First-principles data

Calculations on tetragonal spinel LiZnNbO4 (P4322) with PBE0 yield a theoretical E$_g$ (direct) of 5.54 eV.
With GGA-PBE, we obtain for full-Heusler Co$_2$FeSi a local spin moment on Co of 1.38 μB and a local spin moment on Fe of 2.79 μB. As measured, it has an ordered moment of 1.2 μB (L2_1 full Heusler, for Co, 300 K, XMCD at L2) and an ordered moment of 2.6 μB (L2_1 full Heusler, for Fe, 300 K, XMCD at L2).
With revTPSS, we obtain for monoclinic molybdenum dioxide a local spin moment on Mo of 0.00 μB.
Calculations on 1T-vanadium(II) chloride with r²SCAN+D3 yield a heat of formation of -1.73 eV per atom. As measured, it has a formation enthalpy of -110 kcal/mol, or -1.59 eV/atom (CdI2 type, 298 K).
With vdW-DF-cx, we obtain for orthorhombic zinc selenite (Pbca) a heat of formation of -1.13 eV per atom. Experiment gives ZnSeO3 (β) a formation enthalpy of -652.7 kJ/mol (single crystal, 298.15 K, solution calorimetry).
With rev-vdW-DF2, we obtain for perovskite YTiO3 (Pnma) an average volume per atom of 11.5 Å³ per atom. Measurements on it find a volume of 11.55 Å³/atom (293 K, diffraction).
With RPBE, we obtain for monoclinic gold monoselenide (C2/m) (remark: it relaxed far from the starting structure) a theoretical E$_g$ (direct) of 1.47 eV.
Calculations on wurtzstannite copper cadmium germanium sulfide with RPBE yield a theoretical E$_g$ of 0.27 eV. Experiment gives Cu2CdGeS4 (Pmn21) a band gap of 2.04 eV (powder, external quantum efficiency edge).